Calculated properties

Formula & Symmetry & Case & Method & Theoretical smallest direct gap [eV] & experiment \\
\hline
orthorhombic SeOF$_2$ & Pca2$_1$ & under 8 GPa pressure & GW (G₀W₀@r2SCAN) & 5.671 & - \\
rhombohedral Mg$_2$AsH & R$\bar{3}$m & - & SCAN & 2.796 & - \\
h-BN & P6$_3$/mmc & [1$\bar{1}$00]–[0001] shear strain: +4.5% & DD-r2SCANH & 7.117 & BN (hexagonal (layered), P63/mmc): smallest direct gap = 6.42 eV (film, 300 K, photocurrent excitation spectroscopy) \\
KCdSbCl6 & P312 & -2% biaxial strain in the (0001) plane & DFT-PBEsol & 3.426 & - \\
NaCdIrH6 & F-43m & at 5 GPa & DFT (LDA) & 3.656 & - \\
tetragonal Al$_2$PAs & P$\bar{4}$m2 & under 4 GPa pressure & hybrid DFT (HSE06) & 2.081 & - \\
trigonal Ga$_4$P$_3$As & P3m1 & -0.5% (11$\bar{2}$0) biaxial strain & DFT (LDA) & 0.899 & - \\
monoclinic Pb$_2$AgYS$_4$ & P2/m & - & RS-DDH & 1.901 & - \\